DFT results

Task: estimate the PET-MAD-S 1.6+D3(BJ) (machine-learned potential) result for AuVF6 (space group R-3) (remark: without LO-TO splitting).
Answer: highest phonon wavenumber at q = 0 (without LO–TO splitting) 622 cm^-1

Q: What does vdW-DF-C09 give for MnGeO2 (space group Cmc21)?
A: The net magnetization is 0.0 Bohr magnetons per atom.

Task: estimate the rVV10 result for C24H12B2N4S4 (space group P-1) (1 GPa).
Answer: lowest Γ-point phonon frequency excluding acoustic modes (imaginary reported as negative) 39.91 cm^-1

Q: What does r2SCAN+D3(BJ) give for Cu2TeI6 (space group R-3)?
A: The bulk modulus K is 16 GPa.

Task: estimate the r2SCAN+D3(BJ) result for SnBiPS6 (space group R3).
Answer: a-axis length 6.252 Å, c lattice constant 17.40 Å, density 4.661 g cm⁻³, average nearest-neighbor distance 2.349 Å, shortest S nearest-neighbour distance 2.235 Å and maximum distance from S to its first-shell neighbors 2.282 Å

Q: What does DFT-PBEsol give for hexagonal lithium antimonide (remark: without LO-TO splitting)?
A: The highest phonon wavenumber at q = 0 (without LO–TO splitting) is 424 cm^-1.

Q: What does rVV10 give for InCaI3 (space group Cmcm)?
A: The V/N is 39 Å^3/atom.

Task: estimate the DFT-PBEsol result for La2InGaC2O2 (space group P3m1).
Answer: harmonic mean of the directional hole effective masses 0.798 m0, arithmetic mean of the Voigt and Reuss shear moduli 59.77 GPa, Young's modulus (Voigt–Reuss–Hill average) 154.7 GPa, elastic constant C11 215.7 GPa and elastic constant C12 87.18 GPa

Q: What does DFT-PBEsol give for Al12CuCo (space group R-3)?
A: The V/N is 15 Å^3/atom.

Q: What does N12 give for InKI3 (space group R-3)?
A: The electron band mass is 0.42 m0.

Task: estimate the DFT-r2SCAN result for Ga5Cu2Ag (space group Cm).
Answer: density of states N(E) averaged over approximately EF ± 0.2 eV 0.280 states/eV per atom

Q: What does DFT-r2SCAN give for PbIn2 (space group Fm-3m)?
A: The V/N is 33 Å^3/atom.

Q: What does N12 give for BeNa2GeP2 (space group P3m1)?
A: The E_f is -0.3 eV/atom.

Task: estimate the DFT-r2SCAN result for Pd6FeMg (space group P4/mmm) (biaxially strained by +2% in the (001) plane).
Answer: net magnetization 0.6 Bohr magnetons per atom

Q: What does DFT-r2SCAN give for α-cristobalite silicon dioxide (space group P41212)?
A: The calculated direct band gap is 6.333 eV.
In experiments on SiO2 (P42/mnm), the optical gap is 8.75 eV (single crystal, 290 K, optical absorption threshold).

Task: estimate the LAK result for NbTiPbBaO6 (space group I4/mmm).
Answer: density of states N(E) averaged over approximately EF ± 0.4 eV 0.245 states/eV per atom